According to GGA-PBEsol, trigonal tantalum titanium oxide TaTi₂O₆ (P3̄1m, no. 162) (P-31m order with 33% unlike pairs) (remark: doubtful) has an energy per atom referenced to the P3̄1m-ordered phase with 67% unlike pairs of 72.73 meV per atom.
At the OFR2 level, RhIn3 (Cmcm) (at 4 GPa) (remark: doubtful: it includes the strain energy of another functional's geometry) shows an enthalpy difference with respect to the P42/mnm structure of -6.43 meV per atom.
According to GLLB-SC, trigonal beryllium cadmium mercury selenide BeCdHgSe₃ (P3m1, no. 156) (+1% biaxial strain in the (0001) plane) has a computed minimum direct energy gap of 1.054 eV.
At the r²SCAN level, orthorhombic In₂Al₃As₃P₂ (Imm2, no. 44) shows an average electron effective mass of 0.24 m_0.
At the HSE06+BSE level, C5H8F4N2O (C2/c) (+1.5% biaxial strain in the (001) plane, other dimensions held) shows a binding energy E_bind of the lowest momentum-direct exciton of 3.298 eV and a real part of the complex refractive index at 589 nm with excitonic effects of 1.600.
At the HSEsol level, double perovskite Ba₂ZnMoO₆ shows a computed minimum direct energy gap of 3.798 eV.
At the HSE06+D3 level, rhombohedral titanium tin platinum sulfide TiSnPtS₆ (R3, no. 146) (+2% biaxial strain in the (0001) plane, other dimensions held) shows an average electron effective mass of 1.18 m_0.
At the GGA-PBEsol level, orthorhombic barium dititanate (Pnma, no. 62) (+1.6% uniaxial strain along [010]) shows an average volume per atom of 13.6 Å^3/atom. Experiment gives unstrained BaTi2O5 (C2) a volume of 12.70 Å³/atom (293 K, diffraction).
At the r²SCAN level, GeTi2C2Sn (I-4m2) (on the lattice of GeSi2C2Sn) shows an average distance from each atom to its closest neighbor of 2.081 Å and an average distance from the Ti site to its 2 nearest neighbors of 1.993 Å.
At the HSE level, trigonal palladium gold antimonide PdAuSb₂ (P3̄m1, no. 164) shows a DOS within ~0.2 eV of EF of 0.325 states/eV per atom and an average electron speed at the Fermi level of 9.052 10⁵ m/s.
At the GGA-PBEsol level, tetragonal CoNi₂Ga intermetallic (P4/mmm, no. 123) shows a lowest Γ-point phonon frequency excluding acoustic modes (imaginary reported as negative) of 163.9 cm⁻¹.
According to r2SCAN+D4, monoclinic C₄H₄N₈ (P2₁/c, no. 14) (remark: doubtful) has a harmonic mean of the directional hole effective masses of 3.193 m_0.
At the r²SCAN level, V3Te4 (C2/m) (remark: doubtful: it includes the strain energy of another functional's geometry) shows an enthalpy of formation of -0.41 eV per atom.
At the HSE level, trigonal Zr₃Si₅C₈ (P3m1, no. 156) (on the lattice of Ti3Si5C8) shows a computed minimum direct energy gap of 0.710 eV.
At the r2SCAN+rVV10 level, monoclinic SnSTe (P2/m, no. 10) shows a DOS within ~0.2 eV of EF of 0.163 states/eV per atom.
At the PET-OMat-S (machine-learned potential) level, WPO4F (C2/c) shows a bulk modulus B0 of 54 GPa.
At the HSE level, orthorhombic Zr₂Cu₃AgSn₄ intermetallic (C222, no. 21) shows a computed electronic band gap of 0.00 eV.
At the GGA-PBEsol level, tetragonal barium silver copper germanide Ba₂Ag₄CuGe₃ (P4̄m2, no. 115) (+1.5% biaxial strain in the (001) plane, other dimensions held) shows a R at 589 nm of 55.65 %, a n at 589 nm of 2.180, an optical constant k at λ = 589 nm of 3.090, a n at 193 nm of 1.088 and an optical constant k at λ = 193 nm of 1.768.
According to mBEEF, tetragonal V₃Pd₂Pt intermetallic (P4/mmm, no. 123) (+1.6% uniaxial strain along [110]) has a DOS within ~0.2 eV of EF of 0.743 states/eV per atom.
According to TASK, orthorhombic bismuth lead oxide Bi₂PbO₅ (Cmc2₁, no. 36) has an average electron effective mass of 0.66 m_0.
At the HSE level, orthorhombic hafnium titanium gallium oxide HfTi₅Ga₂O₂ (Amm2, no. 38) shows an enthalpy of formation of -1.36 eV per atom.
At the MACE-MPA-0 (machine-learned potential) level, tetragonal Ta₅Mn₃ intermetallic (P4/mmm, no. 123) shows an enthalpy of formation of -0.22 eV per atom.
According to GGA-PBEsol, FePt6Ag (I4/mmm) has a volumetric mass density of 18.73 g/cm³, an average distance from each atom to its closest neighbor of 2.754 Å, a length of lattice vector a of 5.514 Å, a lattice constant c of 7.782 Å and an average distance from the Ag site to its 12 nearest neighbors of 2.755 Å.
According to PET-OMAD-S (machine-learned potential), hexagonal HfSiC₂ (P6₃mc, no. 186) (remark: without LO-TO splitting) has a top zone-centre optical mode of 833 cm⁻¹.